Simulation summary

Ga2PSb (Pmn21) by PBEsol+D3(BJ) → V/N 23.5 Å³/atom
monoclinic ordered CdSe0.75Te0.25 (Cm) by r²SCAN → V/N 30.4 Å³/atom
orthorhombic CuHfMgO4 (Imma) by MACE-MPA-0 (machine-learned potential) → V/N 11.8 Å³/atom
orthorhombic TiV3 (Cmcm) by r²SCAN → V/N 14.2 Å³/atom
quadruple perovskite Al4Mn3O12Y by PBEsol (remark: not the ground state) → V/N 9.2 Å³/atom
trigonal In3Rh2 (P-3m1) by PET-OMAD-S (machine-learned potential) → V/N 18.9 Å³/atom
monoclinic FeHf2Ni6 (C2/m) by MACE-MPA-0 (machine-learned potential) → V/N 13.0 Å³/atom
orthorhombic Cl3I3K2Mn (Fmm2) by N12 → V/N 33.1 Å³/atom
orthorhombic CaGa4Ir (Pmma) by PBEsol → V/N 18.0 Å³/atom
rhombohedral Ag3As2K3 (R-3m) by LAK → V/N 29.1 Å³/atom [observed: volume = 27.64 Å³/atom (diffraction)]
cubic BNi6Sn2 (Fm-3m) by r²SCAN → V/N 12.0 Å³/atom
orthorhombic CdCl2SSn (Cmcm) by LDA → V/N 23.2 Å³/atom
trigonal Sb2Te3 (P-3m1) by rVV10 → V/N 34.9 Å³/atom [observed: Sb2Te3 (R-3m): volume = 31.24 Å³/atom (diffraction)]
tetragonal Cd2HgS4Sn (I-4) by PBEsol → V/N 26.7 Å³/atom
orthorhombic Ir3O8Ru (Immm) by r2SCAN+rVV10 → V/N 10.5 Å³/atom
Pt5Al (P4/mmm) by PET-OMat-S (machine-learned potential) → V/N 15.2 Å³/atom
triclinic Cd8Mg2SSeTe8 (P1) by r²SCAN → V/N 33.1 Å³/atom
monoclinic Ba3Bi4Sc2 (C2/m) by r²SCAN → V/N 39.8 Å³/atom
monoclinic La4N2O3 (C2/m) by r²SCAN → V/N 19.3 Å³/atom
Ti5Ge (Cmmm) by r2SCAN+D3(BJ)-ATM+SOC → V/N 16.2 Å³/atom
hexagonal Hf6NiSe2 (P-62m) by PET-OMat-S (machine-learned potential) → V/N 19.0 Å³/atom
Hf6InPb (P-6m2) by LDA → V/N 20.6 Å³/atom
rhombohedral AgIrTe2 (R-3m) by r²SCAN → V/N 27.7 Å³/atom
tetragonal Ba2Lu2O5SrTe (I4/mmm) by r²SCAN → V/N 19.8 Å³/atom
monoclinic Cu2GeSe3 (Cc) by r²SCAN → V/N 21.5 Å³/atom [observed: volume = 21.48 Å³/atom (293 K, diffraction)]
tetragonal Fe2MnPt (I4/mmm) by PBEsol (remark: not the ground state) → V/N 12.8 Å³/atom
Si4CGe3 (I-42m) by PBEsol → V/N 17.8 Å³/atom
Y5ScCu4 (P4/mmm) by PET-OMat-S (machine-learned potential) → V/N 22.4 Å³/atom
V6GaRh (Pm-3) by r²SCAN → V/N 13.4 Å³/atom
tetragonal Cu2HoSi2 (I4/mmm) by MACE-MPA-0 (machine-learned potential) → V/N 15.8 Å³/atom
orthorhombic AgCu3Ru2 (Amm2) by r2SCAN+SOC → V/N 13.4 Å³/atom
Al8P5Bi2As (Pm) by PBEsol → V/N 23.1 Å³/atom